Simulation summary

PET-OMat-S+D3(BJ) (machine-learned potential) gives HfZrS2Se2 (Pm) (remark: without LO-TO splitting) a highest zone-center phonon frequency of 310 cm⁻¹.
PBE predicts that HfNbTi2O8 (Pmmm, No. 47) (biaxially strained by +1% in the (100) plane) has a largest spin moment on one atom of 0.174 μB, an energy relative to the unstrained cell of 2.190 meV/atom and a mean in-plane stress, positive in tension of 3.269 GPa.
PBEsol gives TlTi5S8 (C2/m, No. 12) (biaxially strained by +2.4% in the (001) plane, cell otherwise fixed) a density of states within about 0.4 eV of the Fermi level of 0.624 states/eV per atom, an energy relative to the unstrained cell of 10.03 meV/atom and a mean in-plane stress, positive in tension of 3.738 GPa.
When ZnMn2O4 (I41/amd) is measured, the volume is 10.80 Å³/atom (diffraction). PBE+U predicts that ZnMn2O4 (Fddd) has a volume of 11.3 Å³ per atom.
LDA predicts that Sn3PtTe8 (C2/m, No. 12) has a formation energy of -0.19 eV per atom.
WC gives Li6CoMnN4 (I222, No. 23) (biaxially strained by -0.75% in the (001) plane) (remark: doubtful) a density of states within about 0.4 eV of the Fermi level of 0.402 states/eV per atom, an energy relative to the unstrained cell of 1.011 meV/atom and a mean in-plane stress, positive in tension of -2.542 GPa.
HSE06@PBE predicts that BiGaO3 (C2/m, No. 12) (-0.8% [001] uniaxial strain) has a calculated band gap of 2.58 eV.
LDA gives WSSe (Cm, No. 8) (biaxially strained by -1.6% in the (100) plane) a hole mass (harmonic mean over directions) of 0.843 m_e.
r²SCAN gives KLaSn2O6 (P4/mmm, No. 123) (+6.75% [110]/[001] shear strain) a calculated smallest direct gap of 2.696 eV.
r²SCAN gives GaScBN3 (P3m1, No. 156) (same cell size and shape as GaAlBN3) a calculated smallest direct gap of 3.408 eV.
SevenNet-l3i5 (machine-learned potential) gives Sb2V2P3Cl3 (Pmm2, No. 25) (remark: without LO-TO splitting) a highest zone-center phonon frequency of 546 cm⁻¹.
LDA predicts that CoIn3Cu2 (P4mm, No. 99) (P = 1.5 GPa) has a calculated band gap of 0.00 eV.